Computed values

crystal; symmetry; system; method; remark; result; experiment
TaWCu2Rh2; Imm2; -; DFT-PBEsol; -; lowest optical phonon at the zone centre (negative if imaginary) -70.03 cm⁻¹; -
MoRu4Al3; P4/mmm; -; DFT (LDA); -; formation energy -0.5 eV per atom; -
Hf5Te4; I4/m; +0.5% biaxial strain in the (001) plane; DFT-r2SCAN; -; strain normal to the (001) plane -0.632 %; -
Zn4N; Pm-3m; -; PET-OMAD-S (machine-learned potential); -; formation energy 0.4 eV per atom; -
ordered Mg0.2Cd0.4Hg0.4Se; I-4m2; -; DFT-HSE06; -; formation energy -0.7 eV per atom; -
MnI2; C2/m; -; TPSSh; -; calculated band gap 2.8 eV; MnI2 (P-3m1): band gap = 4.4 eV (film, 1 layer, scanning tunnelling microscopy and spectroscopy)
AsS; Cmc2_1; at 4.5 GPa; r2SCAN+D3(BJ); -; volume 19 Å³ per atom; AsS (P21/c) at ambient pressure: volume = 25.10 Å³/atom (293 K, diffraction)
RbCrSe2O8; P-3; on the lattice of RbCrS2O8; DFT-PBEsol; doubtful; mean electron effective mass 3.07 electron masses; -
TiCo2PdSi4; Pm; -; DFT-r2SCAN; -; volume 13 Å³ per atom; -
alpha-CF4; C2/c; at 2 GPa; DFT (LDA); -; volume 10 Å³ per atom; CF4 (C2/c) at ambient pressure: volume = 13.28 Å³/atom (diffraction)
FeZn6; Fm-3m; +1% biaxial strain in the (111) plane; DFT-PBEsol; -; net magnetic moment 0.2 μB per atom; -
ordered Ta0.5Nb0.5Rh3; P4/mmm; -3% biaxial strain in the (001) plane; DFT-PBEsol; -; volume 14 Å³ per atom; -
ordered SrCaMg0.5Cd0.5P2; Cm; -; GW (G₀W₀@HSE06); -; calculated band gap 2.2 eV; -
HBr phase III; -; +2.4% biaxial strain in the (001) plane; rev-vdW-DF2; -; "hole mass (harmonic mean over directions) 1.267 m_e; energy relative to the unstrained cell 0.504 meV/atom; mean in-plane stress, positive in tension 0.212 GPa"; -
C19H15NO6S4; P-1; at 0.5 GPa; rVV10; -; change in volume -3.554 %; -
EuFCl; P4/nmm; +2% uniaxial strain along [001], other dimensions held; DFT-r2SCAN; -; mean electron effective mass 0.70 electron masses; -
Ni2Pd2Si; Cmmm; -; DFT-r2SCAN; -; volume 13 Å³ per atom; -
Cu6TaVTe8; P-4m2; +2% biaxial strain in the (110) plane; DFT-PBEsol; -; "hole mass (harmonic mean over directions) 0.392 m_e; energy relative to the unstrained cell 4.157 meV/atom; mean in-plane stress, positive in tension 1.361 GPa"; -
C10H12Sb2O4; P-1; -; r2SCAN+D3(BJ); -; "density 2.247 g/cm³; mean distance to the nearest neighbour 1.276 Å; lattice constant a 5.941 Å; lattice constant b 6.674 Å; lattice constant c 8.641 Å; mean distance from the Sb site to its 2 nearest neighbours 1.706 Å"; -
C12H20CoN2O12; C2/m; -; rVV10; without LO-TO splitting; highest zone-center phonon frequency 3365 cm⁻¹; -
Ba2MnP2O8; C2/m; +0.8% biaxial strain in the (001) plane; DFT-PBEsol; -; net magnetic moment 0.4 μB per atom; -
Be2Hg3SSe4; I-4m2; -; PET-MAD-S 1.6 (machine-learned potential); without LO-TO splitting; highest zone-center phonon frequency 510 cm⁻¹; -
TaIr3Ga2; P4/mmm; at 5 GPa; DFT-PBEsol; -; "elastic constant C44 135.2 GPa; Poisson's ratio (Hill average) 0.315; longitudinal speed of sound in a polycrystal 5.074 km/s; transverse speed of sound in a polycrystal 2.636 km/s; elastic Debye temperature 363.9 K"; -
Ru2NiPtSi2; P4/mmm; -; DFT-r2SCAN; -; bulk modulus 241 GPa; -